Calculated properties

Nb2SrPbO6 (I-42m, No. 121); DFT-r2SCAN; electronic DOS in a window of about ±0.2 eV centered on the Fermi energy: 0.324 states/eV per atom
SrSnPb2 (P4/mmm); DFT-r2SCAN (remark: doubtful); electronic DOS in a window of about ±0.2 eV centered on the Fermi energy: 0.387 states/eV per atom; Fermi-surface average of vF: 4.959 10⁵ m/s
CsLaIrO4 (I4mm); DFT-PBE; electronic DOS in a window of about ±0.2 eV centered on the Fermi energy: 0.689 states/eV per atom
Ni3PtGe2Si2 (Pm, No. 6), +3% strain applied along the [001] axis; DFT-PBEsol; electronic DOS in a window of about ±0.2 eV centered on the Fermi energy: 0.337 states/eV per atom; strain energy: 4.610 meV per atom; stress along the uniaxial loading direction (positive for tension): 3.822 GPa
L12 MnPd3 (Pm-3m, No. 221); DFT-PBE; electronic DOS in a window of about ±0.2 eV centered on the Fermi energy: 0.958 states/eV per atom; spin polarisation in the vicinity of the Fermi level: -14.95 %; largest on-site spin moment: 3.936 μB; vs experiment: MnPd3 (long-period Cu3Au-type superlattice, I4/mmm): ordered moment = 4.1 μB (powder, for Mn, neutron diffraction)
Hf4SSeTe6, sheet; DFT-PBE; electronic DOS in a window of about ±0.2 eV centered on the Fermi energy: 0.162 states/eV per atom
GeSiCSn (Pmm2, No. 25); DFT (LDA); electronic DOS in a window of about ±0.2 eV centered on the Fermi energy: 0.270 states/eV per atom; Fermi-surface average of vF: 8.236 10⁵ m/s
FeNiB2 (Amm2); DFT-PBE; electronic DOS in a window of about ±0.2 eV centered on the Fermi energy: 0.389 states/eV per atom; Fermi-surface average of vF: 3.453 10⁵ m/s; spin polarisation in the vicinity of the Fermi level: 9.07 %; largest on-site spin moment: 1.189 μB
Nb2ReMoS8, sheet; DFT-PBE; electronic DOS in a window of about ±0.2 eV centered on the Fermi energy: 0.315 states/eV per atom
GaInPSb (Cm, No. 8); r2SCAN+rVV10 (remark: doubtful); electronic DOS in a window of about ±0.2 eV centered on the Fermi energy: 0.039 states/eV per atom
Ta2W2S4Te3Se, sheet; DFT-r2SCAN; electronic DOS in a window of about ±0.2 eV centered on the Fermi energy: 0.555 states/eV per atom
WNbO4 (Cmmm, No. 65), under biaxial strain of +3.6% in the (001) plane; PBEsol+SOC; electronic DOS in a window of about ±0.2 eV centered on the Fermi energy: 0.489 states/eV per atom
Co (Fm-3m, No. 225); DFT-PBEsol; electronic DOS in a window of about ±0.2 eV centered on the Fermi energy: 1.144 states/eV per atom; Fermi-surface average of vF: 3.727 10⁵ m/s; spin polarisation in the vicinity of the Fermi level: -73.64 %; largest on-site spin moment: 1.585 μB; intraband plasma frequency ωp (isotropic average): 7.516 eV; (ρλ)_avg over directions: 4.430 10⁻¹⁶ Ω m²; vs experiment: Co (P63/mmc): plasma energy = 3.97 eV (Drude fit by eye to infrared optical constants), product of resistivity and mean free path = 12.2 10⁻¹⁶ Ω m² (film, by Fuchs' model, Fuchs-Sondheimer fit of resistivity against thickness); Co (cubic close-packed (fcc), nanocrystalline, Fm-3m): ordered moment = 1.8 μB (film, 21.6 nm, for Co, 300 K, SQUID magnetometry)
φ-In2Ag, under biaxial strain of +0.8% in the (001) plane; DFT-PBEsol (remark: doubtful: the k-mesh, or the interpolation on it, may be too coarse); electronic DOS in a window of about ±0.2 eV centered on the Fermi energy: 0.411 states/eV per atom
hcp Ge (P63/mmc, No. 194); WC; electronic DOS in a window of about ±0.2 eV centered on the Fermi energy: 0.423 states/eV per atom
NbMoS4, sheet, -2% biaxial strain in its plane; MS2; electronic DOS in a window of about ±0.2 eV centered on the Fermi energy: 0.480 states/eV per atom